Simulation summary

Within rSCAN, vacancy-ordered double perovskite cesium tellurium bromide in Fm$\bar{3}$m is found to have a mean atomic volume of 37.4 A^3/atom. Measurements on it find a volume of 35.71 Å³/atom (diffraction).
AsSeBr in P21/m was studied in PET-OMat-S+D3(BJ) (machine-learned potential), where its mean atomic volume equals 26.4 A^3/atom.
cubic RuWTa$_2$ in Fm$\bar{3}$m was studied in rSCAN, where its mean atomic volume equals 16.2 A^3/atom.
Within r2SCAN, rhombohedral InHfTe$_2$ in R$\bar{3}$m is found to have a mean atomic volume of 33.7 A^3/atom.